DFT results

When ordered Rb₀.₇₅K₀.₂₅H (Cmmm, No. 65) is calculated with LDA, the volume is 22.4 Å³/atom.
We ran vdW-DF-cx on WPtMo₂S₈ (P-6m2, No. 187) and found that its volume is 17.8 Å³/atom.
We ran HSE06 on SrMgZnGa₂ (I-4m2, No. 119) (at a pressure of 1 GPa) and found that its volume is 22.0 Å³/atom.
We ran MACE-MPA-0 (machine-learned potential) on KBiSe₂ (R3m, No. 160) (at a pressure of 3 GPa) and found that its volume is 29.3 Å³/atom. Experiment gives KBiSe2 (R-3m) at ambient pressure a volume of 30.22 Å³/atom (298 K, diffraction).
When La₃In₂ (Immm, No. 71) (under biaxial strain of -3.6% in the (010) plane) is calculated with r²SCAN, the volume is 30.8 Å³/atom.
When TlCdRhF6 (P312) is calculated with r²SCAN, the volume is 18.0 Å³/atom.
When ScIn2Al (I-4m2) is calculated with LAK, the volume is 22.1 Å³/atom.
When L12 NbRu₃ (uniaxial [001] strain of +2%) is calculated with PBEsol, the volume is 14.4 Å³/atom.